DFT results

## AgCNS (space group C2/c), -1.5% uniaxial strain along [100]
DFT (r2SCAN) results
average volume per atom: 17.8 Å³ per atom
observed: unstrained AgCNS (C2/c): volume = 17.71 Å³/atom (diffraction)

## C6H2B2Cl2O4 (space group P-1, no. 2), at 6 gigapascals
r2SCAN+D3(BJ)-ATM results
average volume per atom: 10.2 Å³ per atom
observed: C6H2B2Cl2O4 (P-1) at ambient pressure: volume = 13.04 Å³/atom (100 K, diffraction)

## C6HBr2N3O6 (space group C2, no. 5)
PBEsol+D3 results
average volume per atom: 13.4 Å³ per atom
observed: volume = 14.61 Å³/atom (296 K, diffraction)

## Y2Cu2Al (space group Cmmm)
BEEF-vdW results
average volume per atom: 20.6 Å³ per atom

## NaCl-type BaO
hybrid DFT (HSE06) results
average volume per atom: 21.1 Å³ per atom

## CuIrSnSe4 (space group Imma, no. 74)
DFT (PBEsol) results
average volume per atom: 21.5 Å³ per atom

## SrIrNi (space group Imma, no. 74)
hybrid DFT (HSE06) results
average volume per atom: 17.8 Å³ per atom

## La5ScP6 (space group C2/m)
DFT (r2SCAN) results
average volume per atom: 26.4 Å³ per atom

## Nb5W4Co (space group P4/mmm, no. 123), (100) plane strained biaxially by -3%
DFT (r2SCAN) results
remark: not the ground state; doubtful
average volume per atom: 15.8 Å³ per atom

## Mg5SnS4Te2 (space group P3m1)
hybrid DFT (HSE06) results
average volume per atom: 27.8 Å³ per atom

## ZnMg5Se4Te2 (space group P3m1, no. 156)
LC-ωPBE results
average volume per atom: 27.1 Å³ per atom

## GaS (space group Fm-3m)
r2SCAN+D4 results
average volume per atom: 17.5 Å³ per atom
observed: GaS (P63/mmc): volume = 21.57 Å³/atom (diffraction)